With GGA-PBEsol, we obtain for Ni9YLa2 (space group R-3m, rhombohedral) a ΔEf of -0.35 eV atom⁻¹.

Calculations on V4CoNi4 (space group I4/mmm) with WC yield a density of states N(E) averaged over approximately EF ± 0.2 eV of 1.377 states/eV per atom.

As measured, WS2 (single layer, P63/mmc) has a hole mass of 0.4 m_e (monolayer, film, 110 K, ARPES). Calculations on tungstenite (tungsten disulphide) (space group P63/mmc, hexagonal) (+3.6% shear strain between [11-20] and [1-100]) with r2SCAN+D3(BJ) yield a harmonic average of the effective mass of holes over crystal directions of 0.642 m₀, a ΔE vs. the undeformed cell of 7.207 meV/atom and a shear stress τ of 3.564 GPa.

With r²SCAN, we obtain for RhCaCl6 (space group R-3, rhombohedral) (+2.25% shear strain between [0001] and [11-20]) a calculated band gap Eg of 0.00 eV.

With r2SCAN+rVV10, we obtain for CrGeF4 (space group C2/c, monoclinic) (at 3 GPa) a net magnetization of 0.67 μ_B/atom.

Calculations on FeSbTe (space group P21/c, monoclinic) with revTPSS yield a calculated band gap Eg of 0.44 eV.

Calculations on HfTiSe4 (space group C2) with HSE12s+SOC yield a calculated band gap Eg of 0.46 eV.

With r²SCAN, we obtain for CdCuGe2P3As (space group P1) a volume per atom of 21.1 Å3/atom.